Simulation summary

| Compound | Space group | System | expt. | Method | Remark | Result |
|---|---|---|---|---|---|---|
| MgCuIn | F-43m | - | - | r²SCAN+rVV10 | - | crystal density 5.69 g/cm^3; formation energy ΔEcp relative to the most competing phases 54 meV/atom; cohesive energy (E_coh) 2.94 eV/atom; total density of states (TDOS) at EF 0.38 per eV per atom |
| CaLaAlO4 | I4mm | - | - | DFT (LDA) | - | ΔHf -3.57 eV/atom |
| MnGa2F6 | C2/c | - | - | r²SCAN+U | - | net magnetic moment μ 0.00 Bohr magnetons per atom |
| Ba2AuScO4 | P4/mmm | - | - | DFT-r2SCAN | - | elongation of the Wulff shape 1.35; flatness of the equilibrium crystal habit 1; percentage area of the main crystallographic form in the equilibrium habit 55 %; weighted surface energy of the Wulff shape 0.92 J m-2; energy of formation of a 5 nm nanocrystal -2.632 eV/atom; sphericity of the Wulff shape 0.92 |
| Ag2InBS4 | I-4 | (101) surface | - | DFT-r2SCAN | - | surface energy γ 0.31 J m-2 |
| Nd3GaC3 | Pmma | - | - | r²SCAN+D4 | 4f levels left out | calculated electronic band gap 0.00 eV |
| ScV2Ga4 | I4/mmm | - | - | DFT-r2SCAN | - | ΔHf -0.51 eV/atom |
| (111)-oriented half-Heusler MnCoSb surface | F-43m | - | - | DFT-r2SCAN | - | surface energy γ 1.37 J m-2 |
| beta-Zn2P2O7 | C2/m | - | - | the study of doping limits (r²SCAN, against HSE06's band edges) | - | EC − EF at the n-type doping limit 1.62 eV; Fermi-level limit for hole doping, measured upward from the top of the valence band 1.16 eV |
| La3SbSe2 | Immm | - | - | r²SCAN+rVV10 | - | net magnetic moment μ 0.00 Bohr magnetons per atom |
| 2H-InSe | P63/mmc | - | - | DFT (LDA) | - | net magnetic moment μ 0.00 Bohr magnetons per atom |
| Rb4LaBi(IO3)10 | C2 | - | - | r²SCANh | - | net magnetic moment μ 0.00 Bohr magnetons per atom |
| Zr2V3Si4 | P21/c | (100) surface | - | the study of adsorption in the RPA (on RPBE's orbitals and structures) | - | RPA energy of CO bound to a single surface atom minus that at its lowest-energy other site 0.55 eV |
| SnSi2O6 | C2/c | - | - | r²SCAN+rVV10 | - | energy separation to the next conduction band at the CBM 2.24 eV; minimum splitting between the top two valence bands near the VBM 0.00 eV; effective hole mass mh* along the direction of smallest mass 1.81 m_0; hole effective mass in the heaviest direction 19.49 m_0; magnitude of the exchange splitting of the valence band edge 0.00 eV; vertical energy spacing from the valence band edge to the next band below 0.14 eV |
| UZrN2 | R-3m | neutral N vacancy | - | DFT-r2SCAN | - | change in total supercell magnetisation on introducing a vacancy 0.84 μB |
| Ca3AsN | Pm-3m | (100) surface | - | DFT-r2SCAN | may be polar | surface energy γ 1.05 J m-2 |
| Ba3Bi5 | Cmcm | - | - | r²SCAN+rVV10 | - | crystal density 8.06 g/cm^3; formation energy ΔEcp relative to the most competing phases 105 meV/atom; cohesive energy (E_coh) 3.22 eV/atom; total density of states (TDOS) at EF 0.58 per eV per atom |
| TbCoSc6I12 | R-3 | - | - | r²SCAN+rVV10 | - | shear modulus 15 GPa; modulus of elasticity 36 GPa |
| (100)-oriented HfPd4In3 surface | I4/mmm | - | - | DFT-r2SCAN | - | surface energy γ 1.12 J m-2 |
| (20-1)-oriented RhSi15C16 surface | Cm | - | - | DFT-r2SCAN | may be polar | surface energy γ 2.79 J m-2 |
| Ag2TiO3 | C2/c | - | - | derived from HSE06, and from the study of self-trapping (r²SCAN, with the carrier's self-interaction removed), with any spin-orbit correction | - | calculated bandgap with any SOC correction, minus the depth of the electron polaron level 1.64 eV |
| Ag2TiTeO6 | R3 | - | - | the study of doping limits (r²SCAN, against HSE06's band edges) | - | EC − EF at the n-type doping limit 0.39 eV; Fermi-level limit for hole doping, measured upward from the top of the valence band 1.06 eV |
| NdMn2Si2 | I4/mmm | - | ordered moment 2.83 μB (for Nd, 1.6 K, neutron diffraction), saturation moment per atom 1.03 μB (ThCr2Si2 type, powder, 4.2 K, at 20 kOe, Faraday method) | DFT-r2SCAN | 4f moments left out | largest site-resolved magnetic moment 3.42 μB; volume magnetization μ0M 0.00 T; unsigned degree of spin polarisation at EF 0.00 %; FM stabilisation energy against the most favourable competing order -82 meV per magnetic atom |
| Nb4AlSnC2 | P-6m2 | - | - | DFT-r2SCAN | - | crystal density 7.39 g/cm^3; formation energy ΔEcp relative to the most competing phases 17 meV/atom; cohesive energy (E_coh) 6.50 eV/atom; total density of states (TDOS) at EF 0.45 per eV per atom |